DFT results

According to PBEsol, CdIn2S4 (I-42m) (applied [001]–[100] shear of +1.5%) (remark: without LO-TO splitting) has a highest-frequency Γ mode without LO–TO splitting of 322 1/cm. Experiment gives unstrained CdIn2S4 (spinel, Fd-3m) a highest zone-centre phonon of 374 cm⁻¹ (76 K, A1g, Raman).
According to r2SCAN+rVV10, Ge2TeSe4S2 (C2) (-3% [010] uniaxial strain, lateral dimensions fixed) (remark: without LO-TO splitting) has a highest-frequency Γ mode without LO–TO splitting of 330 1/cm.
At the PET-MAD-S 1.6 (machine-learned potential) level, ScPtGa (P-62m) (remark: without LO-TO splitting) shows a highest-frequency Γ mode without LO–TO splitting of 253 1/cm.
At the PBEsol level, ScAg5Si (P4/mmm) (remark: without LO-TO splitting) shows a highest-frequency Γ mode without LO–TO splitting of 277 1/cm.
According to optB88-vdW, alpha-GeTe (applied [0001]–[1-100] shear of +2.25%) (remark: doubtful: the differences between the cells may be largely numerical noise or rounding; without LO-TO splitting) has a highest-frequency Γ mode without LO–TO splitting of 148 1/cm. As measured, unstrained GeTe (rhombohedral ferroelectric, R3m) has a highest zone-centre phonon of 127 cm⁻¹ (Raman scattering).
At the PET-MAD-S 1.6 (machine-learned potential) level, Cu2HfP2 (P-3m1) (2 GPa) (remark: without LO-TO splitting) shows a highest-frequency Γ mode without LO–TO splitting of 374 1/cm.
According to LDA, RbAlPH (P63mc) ((0001) plane strained biaxially by +3%) (remark: without LO-TO splitting) has a highest-frequency Γ mode without LO–TO splitting of 1672 1/cm.
According to PET-OMat-S+D3(BJ) (machine-learned potential), IF (Cmcm) (remark: doubtful: it relaxed to a cell whose proportions differ from the given one's by over 8%; without LO-TO splitting) has a highest-frequency Γ mode without LO–TO splitting of 415 1/cm.